| formula | space group | case | theory | calculated smallest direct gap [eV] | lab value |
|---|---|---|---|---|---|
| Ga2AlN3 | P3m1 | - | PBE | 2.148 | Ga2AlN3 (alloy, P63mc): band gap 4.09 eV (film, photoluminescence peak) |
| ordered Ge₀.₅Si₂.₅N₄ | Pm, No. 6 | -2% uniaxial deformation along [100] | HSE06@PBE | 5.611 | - |
| stishovite (SiO₂) | P4₂/mnm, No. 136 | under 12 GPa | PBEsol | 5.766 | SiO2 (P42/mnm) at ambient pressure: optical gap 8.75 eV (single crystal, 290 K, optical absorption threshold) |
| Li₄AgBr₅ | I4/mmm, No. 139 | under 2 GPa | B3LYP | 5.141 | - |
| W3MoS8 | P-6m2 | +1% uniaxial strain along [1-100], other dimensions held | PBE+D3(BJ) | 1.441 | Mo0.25W0.75S2 (alloy, P63/mmc): optical gap 1.9 eV (1 layer, reflectance contrast at room temperature) |
| ZnIn₂SiO₆ | R3̄, No. 148 | - | HSE06@PBE | 3.210 | - |
| 3C-SiC | - | +3% biaxial strain in (110), no Poisson relaxation | GW (G0W0 from PBE) | 5.165 | unstrained SiC (3C, F-43m): smallest direct gap 5.8 eV (X5v-X1c critical point transition, assigned with band calculation, reflectivity) |
| zincblende BN | - | +2% biaxial strain in (001), no Poisson relaxation | GW (G0W0 from PBE) | 10.52 | BN (hexagonal (h-BN), P63/mmc): smallest direct gap 6.4 eV (film, 300 K, photocurrent spectroscopy) |
| Pb3Ti2SnO9 | Pm | - | rSCAN | 2.529 | - |
| ScGe2SbTe5 | P3m1 | +0.5% uniaxial strain along [11-20] | PBE0 | 1.256 | - |
| Al₅InTe₃Se₃ | - | 2D sheet | LDA | 1.866 | - |
| NaLaTi₂O₆ | Pmm2, No. 25 | - | PBE | 2.235 | - |
| Cd₂SiO₄ | I4/mmm, No. 139 | with the lattice vectors of Ca₂SiO₄ | HSE06@PBE | 3.357 | - |
| LaAgOSe | P3m1, No. 156 | - | HSE06+D3(BJ) | 0.918 | - |
| Sc₂GaAlO₆ | P6̄m2, No. 187 | -2.25% uniaxial deformation along [11̄00], cell otherwise fixed | PBEsol | 3.488 | - |
| Ba2YTaO6 | Fm-3m | - | GW (G0W0 from PBE) | 4.894 | band gap 4.6 eV (powder, diffuse reflectance) |